Calculated properties

compound & symmetry & system & observed & functional & remark & result \\
\hline
MnFe₂CoNi₁₂ & R3̄m & - & - & PET-OMat-S (machine-learned potential) & - & lowest zone-centre optic mode frequency (negative when imaginary) 103.4 cm⁻¹ \\
ZrS2 & - & sheet, on the lattice of SnS2 & - & DFT-PBE & without LO-TO splitting & maximum zone-center phonon frequency (no LO-TO splitting) 330 cm⁻¹ \\
V₃Mn₃Sn₂ & P6̄m2 & biaxially strained by -0.8% in the (0001) plane & - & DFT-PBEsol & - & cell volume per atom 14.0 Å³/atom \\
KV₂O₅ & Pmmn & - & - & DFT-PBEsol & - & G_VRH 29.24 GPa; polycrystalline Young's modulus (Hill) 71.63 GPa; maximum local spin moment 0.358 Bohr magnetons; isotropic Poisson ratio (VRH) 0.225; v_L (polycrystal) 5.065 km s⁻¹; transverse sound velocity v_t of the polycrystalline aggregate 3.019 km s⁻¹ \\
Li₂TaNbO₆ & R3 & biaxially strained by +1% in the (0001) plane & - & DFT-PBEsol & - & harmonic mean of the directional hole effective masses 1.957 m_e \\
Si₃C & P3m1 & at a pressure of 3 GPa & - & DFT-PBEsol & - & volume strain ε_V -3.277 % \\
MoTiN₂ & P4/mmm & - & - & PW91+SOC & - & DOS within ~0.2 eV of E_F 0.581 states/eV per atom; ⟨v_F⟩ 5.475 10⁵ m/s \\
ordered AlAs₀.₆Sb₀.₄ & C2 & - & - & DFT-PBE & - & harmonic mean of the directional hole effective masses 0.223 m_e \\
ordered Hf₀.₇₅Zr₀.₂₅O₂ & Amm2 & - & - & rev-vdW-DF2 & - & computed lowest direct bandgap 4.610 eV \\
IrCo & R3̄m & (0001) in-plane biaxial strain of -2.25%, no out-of-plane cell relaxation & - & SevenNet-l3i5 (machine-learned potential) & not the ground state & ΔE vs. the undeformed cell 36.27 meV atom⁻¹; average in-plane normal stress (+ tensile, − compressive) -22.22 GPa \\
Ga₃PAsSb & P3m1 & - & - & MS2 & doubtful & DOS within ~0.2 eV of E_F 0.013 states/eV per atom \\
AlBNAs & P6̄m2 & biaxially strained by +0.5% in the (0001) plane & - & PET-OMat-S+D3(BJ) (machine-learned potential) & - & ΔE vs. the undeformed cell 1.243 meV atom⁻¹; average in-plane normal stress (+ tensile, − compressive) 2.563 GPa \\
ordered Sn₀.₄Ge₀.₂Si₀.₄ & R3m & (0001) in-plane biaxial strain of +2%, no out-of-plane cell relaxation & - & DFT (LDA) & - & DOS within ~0.2 eV of E_F 0.027 states/eV per atom; ΔE vs. the undeformed cell 9.968 meV atom⁻¹; average in-plane normal stress (+ tensile, − compressive) 3.036 GPa \\
sodium indate (NaInO₂) & R3̄m & under uniaxial strain of -1% in the [112̄0] direction & - & MACE-MPA-0 (machine-learned potential) & - & cell volume per atom 12.9 Å³/atom \\
PbSnSeTe & R3m & - & - & DFT-PBEsol & - & cell volume per atom 29.7 Å³/atom \\
HfWO₄ & P4/mmm & - & - & SevenNet-0 (machine-learned potential) & - & lowest zone-centre optic mode frequency (negative when imaginary) -54.84 cm⁻¹ \\
Pb₂AsI & Amm2 & at a pressure of 3 GPa & - & WC & doubtful: the gap is so narrow that the bands may be crossed or inverted & computed lowest direct bandgap 0.298 eV \\
CdHgSSe & R3m & under uniaxial strain of -1.5% in the [0001] direction & - & DFT-PBE & - & ΔE vs. the undeformed cell 1.173 meV atom⁻¹; stress along the uniaxial loading direction (positive for tension) -0.858 GPa \\
W4S5Se3 & Pm & +2% biaxial strain in the (001) plane & - & GFN1-xTB (tight binding) & doubtful: it relaxed to a cell whose proportions differ from the given one's by over 8% & average electron effective mass 0.61 m_e \\
RbO3Cl & R3m & -0.8% uniaxial strain along [1-100] & - & PBEsol+D3(BJ) & - & computed E_gap 5.43 eV \\
orthorhombic tin(II) selenide & Pnma & biaxially strained by -1.6% in the (100) plane & SnSe (orthorhombic GeS-type layered (gamma phase), Pnma): a = 11.5, b = 4.15, c = 4.44 Å (ceramic, 300 K, Pnma setting, powder XRD, on the paper's own axes); unstrained SnSe (Pnma): density 6.18 g/cm³ (theoretical (fully dense) density) & rev-vdW-DF2 & - & lattice parameter a 11.77 Å; b 4.131 Å; cell parameter along the c axis 4.391 Å; calculated density 6.149 g/cm3; mean nearest-neighbor separation 2.785 Å; minimum distance from Sn to its nearest neighbors 2.785 Å \\
GdIn & Pm3̄m & - & - & PBEsol+SOC & - & ⟨v_F⟩ 2.307 10⁵ m/s; maximum local spin moment 6.886 Bohr magnetons \\
zinc-blende Si₀.₅Sn₀.₅ & - & - & - & CHGNet 0.3.0 (machine-learned potential) & - & compression modulus 77 GPa \\
InBP₂ & P3m1 & - & - & PET-MAD-S 1.6 (machine-learned potential) & - & compression modulus 89 GPa \\
Cd2SSe & - & sheet & - & DFT-PBE & - & ΔH_f -0.39 eV per atom \\
BaSbCl & Cc & under uniaxial strain of +1% in the [010] direction & - & SevenNet-0+D3(BJ) (machine-learned potential) & doubtful: it relaxed to a cell whose proportions differ from the given one's by over 8% & lowest zone-centre optic mode frequency (negative when imaginary) 33.35 cm⁻¹ \\
ordered Ge₁.₅Si₁.₅N₄ & P6̄ & biaxially strained by -2% in the (0001) plane & - & DFT-PBEsol & doubtful & harmonic mean of the directional hole effective masses 1.278 m_e; ΔE vs. the undeformed cell 13.67 meV atom⁻¹ \\
HgZnSSe & Pmm2 & on the lattice of CdZnSSe & - & DFT-PBE & - & mean nearest-neighbor separation 2.456 Å; average distance from the Hg site to its 4 nearest neighbors 2.625 Å \\
V2SiN2S2 & P-6m2 & -0.8% biaxial strain in the (0001) plane & - & MACE-MPA-0 (machine-learned potential) & without LO-TO splitting & maximum zone-center phonon frequency (no LO-TO splitting) 701 cm⁻¹ \\
ordered GaP₀.₈₇₅As₀.₁₂₅ & R3 & biaxially strained by -2% in the (0001) plane & - & DFT-PBEsol & - & lattice strain Δd/d_0 of the (0001) planes 1.099 % \\
CoCuGeSi & Pmc21 & +2.4% uniaxial strain along [010], other dimensions held & - & DFT-PBEsol & - & mean nearest-neighbor separation 2.319 Å; minimum distance from Ge to its nearest neighbors 2.346 Å; first-shell Ge bond distance (max.) 2.738 Å \\
monoclinic zirconium oxide & - & biaxially strained by -0.5% in the (010) plane & - & DFT-PBE & - & average electron effective mass 1.47 m_e \\